According to HSE06, the (101) surface of Ta5Rh4Pd (P4/mmm) (5.6 Å film) (remark: doubtful) has a density of states within about 0.2 eV of the Fermi level of 0.631 states/eV per atom.

According to MACE-MPA-0 (machine-learned potential), a neutral Se vacancy (site 4 of 6) in TiHfTaSe6 (P3m1) (36-atom cell, from the pure elements) (remark: doubtful: it includes the strain energy of another functional's geometry) has a formation energy of 2.12 eV.

According to LDA, the (100) surface of Zn2NI (Pnma) (9.5 Å film) has an electron affinity of 4.91 eV.

At the PET-MAD-S 1.6 (machine-learned potential) level, Mg2PdAl (P63/mmc, No. 194) shows an elastic constant C44 of 46.97 GPa, a Poisson's ratio (Hill average) of 0.267, a longitudinal speed of sound in a polycrystal of 5.760 km/s, a transverse speed of sound in a polycrystal of 3.248 km/s and an elastic Debye temperature of 411.4 K.

According to PBEsol, Ni substituting for Pt (site 1 of 2) in La3IrPt2 (C2/m) (1 in 12) has a density of states within about 0.4 eV of the Fermi level of 0.595 states/eV per atom.

According to r2SCAN, Cl substituting for Se (next to 1 Nb and 2 Ti) in a sheet of Nb2TiSe6 (1 in 18) has a lattice constant a of 3.533 Å, a lattice constant b of 18.36 Å, a height between the outermost atoms of 3.655 Å, a mean distance from the doped site to its 3 nearest neighbours of 2.633 Å and a change in area per atom of 0.449 %.

At the HSE06 level, ScHf4Zn5(110) (P4/mmm, No. 123) (4.6 Å film) (remark: doubtful: it includes the strain energy of another functional's geometry) shows a surface energy of 1.83 J/m2.

According to EAM (force field), Pt5PdCo2Ni4 (Imm2, No. 44) has a bulk modulus of 217 GPa.

According to WC, SrAuP (I41md) has a density of states within about 0.2 eV of the Fermi level of 0.268 states/eV per atom.

According to PBEsol, Sr2HfTiO6 (I4/m, No. 87) has a mean electronic relative permittivity of 5.252, a long-wavelength refractive index (mean over directions) of 2.292 and a birefringence (extraordinary less ordinary index) of 0.018.

At the PBEsol+D3(BJ) level, Hg2SSe(110) (I-42d, No. 122) (6.4 Å film) (remark: doubtful: it includes the strain energy of another functional's geometry) shows a surface energy of 0.46 J/m2.

According to r2SCAN+D3(BJ), a 2D form of Zr2TiSnTe8 (P2/m, No. 10) (2 layers) has a work function of 5.30 eV.

According to PBEsol, CsKZn2As2(11-20) (P-3m1, No. 164) (6.3 Å film) has an electron affinity of 2.83 eV.

According to CAM-B3LYP, K2RbTlCd2Si2S8 (P222, No. 16) has a calculated band gap of 6.64 eV.

According to r2SCAN, Al2CS(110) (I-42d, No. 122) (7.1 Å film) has an ionization energy of 5.31 eV.

At the PBEsol+DMFT level, a thin film exposing the (010) face of Ti4Fe2As3 (about 11 Å thick ({10-10} on the underlying hexagonal axes), with Hf for the outermost Ti) shows a largest lasting moment of a d shell in the paramagnet of 1.353 μB, a largest instantaneous moment of a d shell of 2.136 μB and a mass enhancement of the quasiparticles of 1.935.

At the PBEsol level, cadmium at the mercury position (Cd_Hg) in Mg3HgSe4 (Pmn21, No. 31) (1 in 4) shows a substitution energy of -0.79 eV.

According to r2SCAN+rVV10, cobalt distannide(100) (I4/mcm, No. 140) (12.6 Å film) has a work function of 4.43 eV.

According to r2SCAN+rVV10, a 2D form of Bi2SSe2 (R3m, No. 160) (3 layers) has a mean electron effective mass of 0.14 m_e.

According to PBEsol, a thin film exposing the (100) face of ScHfSn (about 8 Å thick ({110} on the underlying tetragonal axes), with Zr for the outermost Sc) has a work function of 3.92 eV.

According to MACE-MPA-0 (machine-learned potential), Ta8Pd(100) (I4/mmm, No. 139) (14.4 Å film) has a surface energy of 2.78 J/m2.

At the HSE06 level, Zn4SSe2Te (R3m) shows a lattice constant a of 4.064 Å, a lattice constant c of 39.83 Å, a density of 5.064 g/cm³, a mean distance to the nearest neighbour of 2.447 Å and a shortest distance between two atoms of 2.352 Å.

At the r2SCAN level, a neutral palladium-on-copper antisite (Pd_Cu) in Pd5CuAs (P4/mmm, No. 123) (28-atom cell, from the pure elements) shows a formation energy of 0.16 eV.

According to HSE12s, Ti6In2N(10-10) (P-3m1, No. 164) (5.1 Å film) has a work function of 4.12 eV.

At the mBEEF level, the (100) surface of PrMn2Ge2 (I4/mmm) (3.9 Å film) shows a density of states within about 0.2 eV of the Fermi level of 1.107 states/eV per atom, a spin polarisation near the Fermi level of 20.18 % and a largest spin moment on one atom of 3.560 μB.

According to r2SCAN, a neutral arsenic monovacancy (V_As) in NaBeAs (P63/mmc, No. 194) (54-atom cell, from the pure elements) has a formation energy of 5.05 eV.

At the HSE06 level, a thin film exposing the (101) face of AuCu8 (about 10 Å thick ({311} on the underlying cubic axes), with Mn for the outermost Cu) shows a net magnetic moment of 1.04 μB/atom.

At the MACE-MPA-0 (machine-learned potential) level, D019 MoCo3 (P63/mmc) shows a formation energy of -0.04 eV/atom. When it is measured, the formation enthalpy is -21.2 kJ/mol, or -0.05493 eV/atom (298 K, solid-electrolyte emf data).

At the r2SCAN+D3(BJ) level, a neutral carbon monovacancy (V_C) in Y2CI2 (P-3m1, No. 164) (45-atom cell, from the pure elements) (remark: doubtful) shows a formation energy of 1.48 eV.

According to r2SCAN, Au substituting for Ge in post-perovskite MgGeO3 (Cmcm) (1 in 6) has a net spin moment of the cell of 1 μB and a largest spin moment on one atom of 0.392 μB.

According to mBEEF, HfNbMn2(110) (Fm-3m, No. 225) (8.7 Å film) has a density of states within about 0.2 eV of the Fermi level of 0.841 states/eV per atom, a spin polarisation near the Fermi level of -51.23 % and a largest spin moment on one atom of 2.968 μB.

According to PET-OMAD-S (machine-learned potential), Sc2Zn (Pnma, No. 62) has a lowest optical phonon at the zone centre (negative if imaginary) of 82.65 cm⁻¹.